Co(C5H3ON4)(N3)·H2O (P21/c): calculated and measured properties

Volume
- calculated, r2SCAN+rVV10: 10.07 Å³/atom
- lab: 10.47 Å³/atom (293 K, diffraction)